DFT results

Crystal & System & Method & Result & expt. \\
\hline
rock-salt strontium sulfide & - & HSE06@PBE & calculated minimum direct band gap 3.988 eV & smallest direct gap 4.83 eV (NaCl type, single crystal, 2 K, direct gap at X point) \\
fluorite cadmium fluoride & 5 GPa & PET-OMAD-S (machine-learned potential) & mean atomic volume 13 Å3/atom & CdF2 (Fm-3m) at ambient pressure: volume 13.03 Å³/atom (diffraction) \\
quicklime & - & GGA-PBEsol & me* 0.55 m0 & CaO (phase not stated): electron mass 0.68 m_e (700 to 800 K, polaron, Hall mobility) \\
rock-salt sodium fluoride & 3 GPa & revPBE & calculated energy gap 6.5 eV & NaF (NaCl structure, Fm-3m) at ambient pressure: band gap 11.6 eV \\